HSE06 predicts that CsAu2AsSe4 (No. 23) has a calculated lowest direct bandgap of 1.52 eV, a calculated electronic band gap E_g with SOC included of 1.49 eV and a calculated direct band gap with SOC of 1.49 eV.
r²SCAN predicts that C14 MoBe2 (No. 194) has an E_f of -0.33 eV/atom.
r²SCAN predicts that ThOsH6 (No. 166) has an E_f of -0.47 eV/atom.
r²SCAN gives Ti4CON2 (No. 10) a calculated E_gap of 0.00 eV.
r2SCAN+rVV10 predicts that La2YTe4 (Imma) has an unscreened intraband plasma energy of 2.97 eV, an unscreened plasma energy (minimum over polarisation directions) of 2.69 eV, a first (lowest) plasmon energy of 1.09 eV, a width of the transparency window above the plasmon of 0.65 eV, a total solar absorptance of an opaque surface of 70 % and a T_vis of a 10 nm film of 56 %.
r²SCAN predicts that Li2TlTaS4 (No. 121) has an E_f of -1.16 eV/atom.
r²SCAN gives CaZnPF (No. 129) a pressure derivative of the band gap of 3.3 meV/GPa, a calculated derivative of the band gap with respect to ln V of -0.24 eV, a calculated dE_g^dir/d ln V of -0.24 eV and an inverse volume compressibility of 70.7 GPa.
r²SCAN predicts that Y4RuRh (No. 15) has an unscreened intraband plasma energy of 2.13 eV, an unscreened plasma energy (minimum over polarisation directions) of 1.58 eV, a first (lowest) plasmon energy of 11.86 eV, a total solar absorptance of an opaque surface of 46 %, a T_vis of a 10 nm film of 26 % and a bandwidth of hyperbolic dispersion of 0.00 eV.
r2SCAN+U gives KNaNpBr6 (No. 163) a Bader volume averaged over K sites of 23.2 Å³, a Bader volume averaged over Na sites of 9.8 Å³, a Bader volume averaged over Np sites of 19.6 Å³ and a Bader volume averaged over Br sites of 44.8 Å³.
HSE06 predicts that Ag3CmF7 (No. 8) has a calculated E_gap of 0.20 eV.
r2SCAN+rVV10 predicts that CeHgI6 (No. 162) has an E_hull of 70 meV atom⁻¹, a cohesive energy of 2.61 eV/atom, a volumetric mass density of 5.56 g/cm3 and an energy of formation including the spin-orbit interaction of -0.887 eV/atom.
r²SCAN gives Mg2Pt9Sn (No. 123) a reflectance at 450 nm of 63 %, a reflectance at 550 nm of 66 %, a reflectance at 633 nm of 61 % and a reflectance at 650 nm of 61 %.
r²SCAN gives TaCo3B2 (No. 191) an electric field gradient (EFG) V_zz at tantalum nuclei of -19.1 ×10²¹ V/m², a (V_xx − V_yy)/V_zz at the Ta site of 0.00, a size of the Ta NMR quadrupolar coupling C_Q of 1464 MHz, a highest ν_NQR(Ta) of 314 MHz, an electric field gradient (EFG) V_zz at cobalt nuclei of -0.26 ×10²¹ V/m² and a (V_xx − V_yy)/V_zz at the Co site of 0.77.
r²SCAN predicts that SrNi5As3 (No. 63) (remark: metallic, and in good metals electrons carry most of the heat) has a ratio of bulk to shear moduli (K/G) of 2.34, a longitudinal sound velocity v_L of 5.27 km s⁻¹, a shear wave velocity of 2.75 km s⁻¹, an average sound velocity of 3.07 km s⁻¹, a Debye characteristic temperature of 372 K and a κ_min of 0.99 W/mK. When it is measured, the Debye temperature is 338.4 K (orthorhombic LaCo5P3-type, calorimetric, low-temperature specific heat).
r²SCAN predicts that K3CeTa2O9 (P-3m1) has a Bader volume averaged over K sites of 17.1 Å³, a Bader volume averaged over Ce sites of 15.4 Å³, a Bader volume averaged over Ta sites of 9.1 Å³ and a Bader volume averaged over O sites of 14.4 Å³.
r²SCAN gives ZrTi6Sb6 (No. 191) an optical absorption per unit volume of a small spherical particle in water between 400 and 700 nm of 13 μm²/μm³ and an optical absorption per unit volume of a small spherical particle in water between 700 and 1350 nm of 5.1 μm²/μm³.
r2SCAN + SOC gives Fe4Ni15Sn (No. 123) a total spin magnetisation (μ₀M_spin) of 1.15 T.
r²SCAN predicts that Sr3In2O6 (No. 139) has a Bader volume averaged over Sr sites of 17.4 Å³, a Bader volume averaged over In sites of 12.9 Å³ and a Bader volume averaged over O sites of 15.8 Å³.
r²SCAN predicts that Hf2SnP (No. 194) has a Bader volume averaged over Hf sites of 15.0 Å³, a Bader volume averaged over Sn sites of 29.7 Å³ and a Bader volume averaged over P sites of 22.3 Å³.
r²SCAN predicts that RhPtGaAl (No. 99) has a Bader volume averaged over Rh sites of 18.8 Å³, a Bader volume averaged over Pt sites of 21.2 Å³, a Bader volume averaged over Ga sites of 10.9 Å³ and a Bader volume averaged over Al sites of 5.1 Å³.
r²SCAN predicts that Ca2Ag2Zn15 (No. 166) has an interband contribution to ε_2 at 0.5 eV of 112, an interband contribution to ε_2 at 0.75 eV of 74, an interband contribution to ε_2 at 1 eV of 54, an interband contribution to ε_2 at 1.25 eV of 37, an interband contribution to ε_2 at 1.5 eV of 28 and an interband contribution to ε_2 at 2 eV of 20.
r2SCAN+rVV10 predicts that C5H2F4N2 (P21/c) has a shortest H–N distance of 1.01 angstrom, a shortest C–N distance of 1.32 angstrom and a shortest C–F distance of 1.33 angstrom.
r²SCAN gives barium zirconium borate (No. 167) an oxygen 2p occupation number per atom of 5.0 and a band center ε_2p − E_VBM of occupied O states of -2.68 eV.
r²SCAN gives LiSn(PO4)(OH) (No. 2) an electron DOS effective mass of 1.1 m_0, an effective conduction band density of states (300 K) of 2.8e+19 cm^-3, an energy difference between the first and second conduction bands of 1.69 eV, a m_h of 4.0 m_0, a m_dh* of 7.3 m_0 and an effective density of states in the valence band at 300 K of 4.9e+20 cm^-3.
r²SCAN predicts that LaRh2O6 (No. 162) has an E_f of -1.64 eV/atom.
r²SCAN gives Mg8SnBi2 (No. 12) a plasma energy of 4.66 eV, a r.m.s. Fermi speed of 7.27 ×10⁵ m/s, an electrical resistivity times electron MFP of 17.8 ×10⁻¹⁶ Ω m², a lowest free-carrier plasma energy of 4.06 eV, a max. plasma freq. of 5.03 eV and a ρ_0λ along the best axis of 15.7 ×10⁻¹⁶ Ω m².
r²SCAN predicts that PZT 20/80 (No. 35) has an elastic stiffness C44 of 50.9 GPa, an elastic stiffness C55 of 50.6 GPa and an elastic stiffness C66 of 66.2 GPa.
r2SCAN+rVV10 predicts that UScPo3 (No. 63) has a uranium 6d occupation number per atom of 2.1, a normalized first moment of the occupied U 6d projected density of states about E_F of -3.45 eV, a uranium 5f occupation number per atom of 3.2, a normalized first moment of the occupied U 5f projected density of states about E_F of -0.55 eV, a scandium 3d occupation number per atom of 1.7 and a normalized first moment of the occupied Sc 3d projected density of states about E_F of -2.68 eV.
r²SCAN gives K2NiF4-type Ba2RuO4 a mean atomic spin moment of ruthenium including its induced spin density of 2.04 μ_B.
r²SCAN gives Ag5AuSn (No. 15) a plasma energy of 5.68 eV, a r.m.s. Fermi speed of 9.11 ×10⁵ m/s, an electrical resistivity times electron MFP of 14.8 ×10⁻¹⁶ Ω m², a lowest free-carrier plasma energy of 5.23 eV, a max. plasma freq. of 6.07 eV and a ρ_0λ along the best axis of 13.2 ×10⁻¹⁶ Ω m².
r²SCAN predicts that Zr3Fe2Zn3 (No. 189) has a calculated E_gap of 0.00 eV.
HSE06 gives Na3Li2UO6 (No. 12) a calculated E_gap of 0.37 eV.